{"compound": "Cs2Bi2GeTe5", "space_group": "R3m", "method": "r2SCAN+rVV10", "remark": "without LO-TO splitting", "highest optical phonon frequency at Γ [cm⁻¹]": 155}
{"compound": "AcScO3", "space_group": "Pnma, No. 62", "method": "r²SCAN", "remark": "without LO-TO splitting", "highest optical phonon frequency at Γ [cm⁻¹]": 682}
{"compound": "tellurite (tellurium dioxide)", "method": "HSE06", "remark": "without LO-TO splitting", "highest optical phonon frequency at Γ [cm⁻¹]": 785, "expt.": "TeO2 (P41212): highest zone-centre phonon 786 cm⁻¹ (at 85 K, by Raman scattering, on a single crystal)"}
{"compound": "NH4NaI2", "space_group": "P-42m, No. 111", "method": "r2SCAN+rVV10", "remark": "without LO-TO splitting", "highest optical phonon frequency at Γ [cm⁻¹]": 3251}
{"compound": "MgZrN2", "space_group": "R-3m, No. 166", "method": "r²SCAN", "remark": "without LO-TO splitting", "highest optical phonon frequency at Γ [cm⁻¹]": 642}
{"compound": "SrCd2As2", "space_group": "P-3m1, No. 164", "method": "r²SCAN", "remark": "without LO-TO splitting", "highest optical phonon frequency at Γ [cm⁻¹]": 165}
{"compound": "BeP2O6 (beryllium metaphosphate)", "space_group": "C2, No. 5", "method": "r2SCAN+rVV10", "remark": "without LO-TO splitting", "highest optical phonon frequency at Γ [cm⁻¹]": 1284}
{"compound": "BaB2Se6", "space_group": "Cmce", "method": "r2SCAN+rVV10", "remark": "without LO-TO splitting", "highest optical phonon frequency at Γ [cm⁻¹]": 651}
{"compound": "ordered Ba1.5Sr0.5NF", "space_group": "Cm, No. 8", "method": "r²SCAN", "remark": "without LO-TO splitting", "highest optical phonon frequency at Γ [cm⁻¹]": 409}
{"compound": "La2O3 (lanthanum oxide)", "space_group": "Cmc2_1, No. 36", "method": "r²SCAN", "remark": "without LO-TO splitting", "highest optical phonon frequency at Γ [cm⁻¹]": 518, "expt.": "La2O3 (P-3m1): highest zone-centre phonon 408 cm⁻¹ (single crystal, Raman spectroscopy)"}
{"compound": "NaNb3O8", "space_group": "Cm", "method": "r²SCAN", "remark": "without LO-TO splitting", "highest optical phonon frequency at Γ [cm⁻¹]": 942}
{"compound": "ilmenite AgSbO3", "space_group": "R-3", "method": "r²SCAN", "remark": "without LO-TO splitting", "highest optical phonon frequency at Γ [cm⁻¹]": 648}
{"compound": "AlPO4", "space_group": "Cc", "method": "r2SCAN+rVV10", "remark": "without LO-TO splitting", "highest optical phonon frequency at Γ [cm⁻¹]": 1225}
{"compound": "LiBaBr3", "space_group": "Cmcm", "method": "r²SCAN", "remark": "without LO-TO splitting", "highest optical phonon frequency at Γ [cm⁻¹]": 309}
{"compound": "wolframite-type scandium niobate", "space_group": "P2/c, No. 13", "method": "GGA-PBEsol", "remark": "without LO-TO splitting", "highest optical phonon frequency at Γ [cm⁻¹]": 807}
{"compound": "InBr (indium(I) bromide)", "space_group": "Cmcm, No. 63", "method": "r2SCAN+rVV10", "remark": "without LO-TO splitting", "highest optical phonon frequency at Γ [cm⁻¹]": 102}